C14 Laves phase UNi2: calculated and measured properties

Lattice constant a
- calculated, PBEsol: 4.84 Å
- expt.: 4.966 Å (C14, X-ray diffraction)
- expt.: 4.963 Å (C14)
- expt.: 4.97 Å (MgZn2 type (C14))
- expt.: 4.97 Å (single crystal, single-crystal diffraction)

Net moment
- calculated, PBE: 0.49 μB/atom
- calculated, r2SCAN: 0 μB/atom
- expt.: 0.04 μB (saturation moment per atom, MgZn2 type, 4.2 K)
- expt.: 0.0433 μB (saturation moment per atom, hexagonal Laves)

Density
- calculated, PBE: 13.61 g/cm³
- calculated, r2SCAN: 13.78 g/cm³
- calculated, PBEsol: 14.32 g/cm³
- expt.: 13.46 g/cm³ (C14)